Simulation summary

| compound | symmetry | system | theory | remark | result | measured |
|---|---|---|---|---|---|---|
| PZT 75/25 | Cm | holes in the valence band | HSE06+SOC | - | thermoelectric power (TEP) at room temperature with doping of 1e+18 per cubic centimetre 556 μV K⁻¹; thermoelectric power (TEP) at room temperature with doping of 1e+19 per cubic centimetre 359 μV K⁻¹; thermoelectric power (TEP) at room temperature with doping of 1e+20 per cubic centimetre 173 μV K⁻¹; thermoelectric power (TEP) at room temperature with doping of 1e+21 per cubic centimetre 63 μV K⁻¹ | - |
| ZrTi3N4 | Pm-3m | - | r²SCAN | - | ħΩ_p 7.6 eV; root-mean-square Fermi velocity 0.73 ×10⁶ m/s; ħω_ln 27 meV; λ-weighted rms phonon frequency √⟨ω²⟩ 36 meV; EPC constant λ × second moment of the phonon energy ⟨ω²⟩ 1200 meV²; phonon energy ħω where cumulative λ(ω) reaches λ/2 24 meV | - |
| Li16Nb2ON8 | R-3 | at 300 K | r²SCAN | - | phonon thermal conductivity along the a axis 5.3 W/(m·K); κL along b 5.3 W/(m·K); κL along c 5.1 W/(m·K) | - |
| Li3Sc(BO3)2 | P21/c | - | r²SCAN | - | wavenumber of the highest-lying longitudinal polar phonon 1413 cm-1 | - |
| Li5ReO6 | C2/m | - | r²SCAN | - | average phonon frequency of the Li atoms 361 cm-1; average phonon frequency of the Re atoms 197 cm-1; average phonon frequency of the O atoms 459 cm-1 | - |
| SiSe | Cmc21 | - | r2SCAN+rVV10 and r2SCAN | signs depend on the cell's orientation | piezoelectric strain coefficient d15 -5.7 pC/N; piezoelectric strain coefficient d24 3.8 pC/N; piezoelectric strain coefficient d31 1.0 pC/N; piezoelectric strain coefficient d32 -7.1 pC/N; piezoelectric strain coefficient d33 -4.4 pC/N | - |
| KZn(CO3)F | P-6c2 | conduction electrons | r2SCAN+SOC | - | thermoelectric power (TEP) at room temperature with doping of 1e+18 per cubic centimetre -426 μV K⁻¹; thermoelectric power (TEP) at room temperature with doping of 1e+19 per cubic centimetre -233 μV K⁻¹; thermoelectric power (TEP) at room temperature with doping of 1e+20 per cubic centimetre -79 μV K⁻¹ | - |
| NiSO4 | Cmcm | - | r2SCAN+U and HSE06 | - | wavenumber of the highest-lying longitudinal polar phonon 1281 cm-1 | - |
| weberite strontium pyroantimonate | - | T/K = 300 | r²SCAN | - | phonon thermal conductivity along the a axis 4.2 W/(m·K); κL along b 4.5 W/(m·K); κL along c 3.8 W/(m·K) | - |
| EuGe2-type calcium disilicide | - | - | r2SCAN+SOC | The undoped crystal's own electrons and holes change the coefficient by 10 μV/K or more up to 10²¹ per cm³ at 300 K, up to 10²¹ at 600 K and up to 10²¹ at 900 K, and the second set's often at heavier doping and lower temperature too. Those values, of which some even have their sign reversed, hang on the overlap, and on giving electrons and holes the same relaxation time. r2SCAN can close a real gap | undoped electrical conductivity over relaxation time along the a axis at room temperature 210 ×10¹⁸ per Ω m s; undoped electrical conductivity over relaxation time along the a axis at 600 K 220 ×10¹⁸ per Ω m s; undoped electrical conductivity over relaxation time along the a axis at 900 K 220 ×10¹⁸ per Ω m s; undoped conductivity σ along lattice vector c divided by scattering time τ at room temperature 120 ×10¹⁸ per Ω m s; undoped conductivity σ along lattice vector c divided by scattering time τ at 600 K 120 ×10¹⁸ per Ω m s; undoped conductivity σ along lattice vector c divided by scattering time τ at 900 K 120 ×10¹⁸ per Ω m s | - |
| LiTaO2 | P63/mmc | - | r²SCAN | - | average linear thermal expansivity at room temperature 11.1 10⁻⁶/K; fully quasi-harmonic thermal expansion coefficient at room temperature 11.8 10⁻⁶/K; thermodynamic Gruneisen parameter (300 K) 1.61; thermal pressure coefficient at room temperature 5.3 MPa/K; relative volume increase due to zero-point motion 1.03 % of volume; equilibrium volume at room temperature 9.63 Å³ per atom | - |
| FeVMoO7 | P-1 | - | r2SCAN+U | - | average phonon frequency of the Fe atoms 237 cm-1; average phonon frequency of the V atoms 417 cm-1; average phonon frequency of the Mo atoms 292 cm-1; average phonon frequency of the O atoms 429 cm-1 | - |
| KAlAs2O7 | P-1 | at 600 K | r²SCAN | - | third-order force as a percentage of the second-order force for classical thermal displacements 20; percentage contribution of four-phonon processes to the scattering of heat-carrying phonons 22; percent of lattice heat conduction due to interband phonon tunneling 48 | - |
| Li2PdO2 | Immm | - | r²SCAN | - | nearest-neighbour Li–O distance 1.93 Å; nearest-neighbour Pd–O distance 2.04 Å | - |
| chromium(III) oxyhydroxide | Pmn21 | - | r2SCAN+U | - | mean atomic volume 7.8 Å³ per atom | volume 7.82 Å³/atom (diffraction) |
| LaCuSe2 | P21/c | - | r2SCAN+SOC | - | S (undoped, τ ∝ 1/DOS, 600 K) -61 μV K⁻¹; S (undoped, τ ∝ 1/DOS, 900 K) -56 μV K⁻¹ | - |
| Sr2Cu2Zn | Immm | - | r²SCAN | - | heat of formation -0.10 eV atom⁻¹ | - |
| AgCd2GaS4 | I-42m | conduction electrons | r2SCAN+SOC | - | peak relaxation-time-normalized power factor at room temperature 1.6 ×10¹⁰ W/(m K² s); peak relaxation-time-normalized power factor at 600 K 4.5 ×10¹⁰ W/(m K² s); peak relaxation-time-normalized power factor at 900 K 8.1 ×10¹⁰ W/(m K² s) | - |
| BaNb2O4 | Pbcm | - | r²SCAN | - | high-frequency dielectric constant 8.41; ε0 − ε∞ 5.06; refractive index 2.90; double refraction 0.906; normal-incidence reflectance below the band gap 0.237; optical polarizability 17.0 Å³ per formula unit | - |
| FeNi4 | I4/m | - | GGA-PBEsol | - | λep (minority spin) 0.68; transport e-ph coupling strength of minority-spin electrons 0.70 | - |
| Te2Se | P63mc | - | r2SCAN+rVV10 | - | vibrational free energy F_vib at T = 50 K 16 meV per atom; vibrational free energy F_vib at T = 100 K 8 meV per atom; vibrational free energy F_vib at T = 200 K -23 meV per atom; vibrational free energy F_vib at T = 298 K -66 meV per atom; vibrational free energy F_vib at T = 600 K -242 meV per atom; vibrational free energy F_vib at T = 1000 K -535 meV per atom | - |
| Y2AlSi2 | Immm | - | r²SCAN | - | Y a-axis RMS displacement at 298 K 0.070 Å; square root of the b-axis mean-square displacement of Y at 298 K 0.072 Å; root mean square atomic displacement (Y, ∥ c, 298 K) 0.065 Å; Al a-axis RMS displacement at 298 K 0.075 Å; square root of the b-axis mean-square displacement of Al at 298 K 0.088 Å; root mean square atomic displacement (Al, ∥ c, 298 K) 0.096 Å | - |
| YPd5As | P4/mmm | - | r²SCAN | - | phonon cutoff energy 29 meV | - |
| Ag2SiTe3 | Cc | conduction electrons | HSE06+SOC | - | thermoelectric power (TEP) at 900 K with doping of 1e+18 per cubic centimetre -504 μV K⁻¹; thermoelectric power (TEP) at 900 K with doping of 1e+19 per cubic centimetre -329 μV K⁻¹; thermoelectric power (TEP) at 900 K with doping of 1e+20 per cubic centimetre -199 μV K⁻¹; thermoelectric power (TEP) at 900 K with doping of 1e+21 per cubic centimetre -85 μV K⁻¹ | - |
| barium hexafluoroplumbate(IV) | R-3m | - | r²SCAN | has imaginary modes; without LO-TO splitting | highest phonon wavenumber at q = 0 (without LO–TO splitting) 530 cm-1 | - |
| KCrS2 | R-3m | - | r²SCAN | - | nearest-neighbour Cr–S distance 2.46 Å; nearest-neighbour K–S distance 3.10 Å | - |
| 1T-HfSe2 | P-3m1 | - | HSE06+SOC | - | intrinsic carrier density at 600 K 8.5e+15 cm⁻³; intrinsic carrier density at 900 K 3.9e+17 cm⁻³ | - |
| Ba2AlSbSe5 | Cmc21 | T/K = 300 | r2SCAN+rVV10 | - | median mean free path of heat carriers 7.3 nm; κ-weighted median phonon speed 1.6 km s⁻¹; median τph (heat carriers) 4.7 ps | - |
| Ca3FeN3 | P63/m | at 600 K | r²SCAN | - | frequency at 50% cumulative lattice thermal conductivity for 100 nm grains 93 cm-1; frequency at 90% cumulative lattice thermal conductivity for 100 nm grains 209 cm-1 | - |
| Sr3Al4O9 | P-1 | - | r²SCAN | - | hole Fröhlich polaron binding energy 620 meV; electron Fröhlich polaron binding energy 140 meV | - |
| α-SnO | P4/nmm | electrons | r2SCAN+SOC | The undoped crystal's own electrons and holes change the coefficient by 10 μV/K or more up to 10¹⁹ per cm³ at 300 K, up to 10¹⁹ at 600 K and up to 10²⁰ at 900 K, and the second set's often at heavier doping and lower temperature too. Those values hang on the gap, and on giving electrons and holes the same relaxation time. r2SCAN usually makes a gap too narrow. HSE06 gives these bands a gap of 0.27 eV | (PF/τ)_max (600 K, abs(S) ≥ 100 μV/K) 13 ×10¹⁰ W/(m K² s); (PF/τ)_max (900 K, abs(S) ≥ 100 μV/K) 22 ×10¹⁰ W/(m K² s) | - |
| C16H16CdN6O8 | P-1 | holes in the valence band | r2SCAN+SOC | The holes are so heavy that they may hop rather than move in bands, which the calculation assumes | thermoelectric power (TEP) at 900 K with doping of 1e+18 per cubic centimetre 857 μV K⁻¹; thermoelectric power (TEP) at 900 K with doping of 1e+19 per cubic centimetre 659 μV K⁻¹; thermoelectric power (TEP) at 900 K with doping of 1e+20 per cubic centimetre 461 μV K⁻¹; thermoelectric power (TEP) at 900 K with doping of 1e+21 per cubic centimetre 265 μV K⁻¹ | - |